{"formula": "cubic K2PtBr6", "sg": "Fm-3m", "xc": "DFT (PBE)", "volume [Å³/atom]": 32.8, "measured": "volume = 30.80 Å³/atom (diffraction)"}
{"formula": "Sc2SnTe4", "sg": "I-4m2", "xc": "DFT (PBEsol)", "formation energy [eV/atom]": -0.84}
{"formula": "Ga", "sg": "Cmce", "case": "+2% uniaxial strain along [010], other dimensions held", "xc": "PET-OMat-S (machine-learned potential)", "remark": "without LO-TO splitting", "highest zone-center phonon frequency [cm-1]": 214, "measured": "unstrained Ga (Cmce): highest zone-centre phonon = 246 cm⁻¹ (Raman scattering)"}
{"formula": "SeTe2Zn3", "sg": "Imm2", "xc": "TPSS", "volume [Å³/atom]": 26.6}
{"formula": "HfO8Sn3", "sg": "Amm2", "xc": "SevenNet-l3i5 (machine-learned potential)", "volume [Å³/atom]": 11.8}
{"formula": "Bi2S3", "sg": "R-3m", "case": "+0.75% biaxial strain in the (0001) plane", "xc": "r2SCAN+D4", "energy relative to the unstrained cell [meV/atom]": 0.882, "mean in-plane stress, positive in tension [GPa]": 0.764}
{"formula": "niobium diselenide", "case": "atomically thin sheet, +1.2% equibiaxial in-plane strain", "xc": "DFT (PBEsol)", "remark": "without LO-TO splitting", "highest zone-center phonon frequency [cm-1]": 286}
{"formula": "YAlSe3", "sg": "Pm-3m", "case": "at 2.5 GPa", "xc": "DFT (PBEsol)", "lattice constant a [Å]": 4.787, "density [g/cm³]": 5.340, "mean distance to the nearest neighbour [Å]": 2.592, "mean distance from the Se site to its 2 nearest neighbours [Å]": 2.394}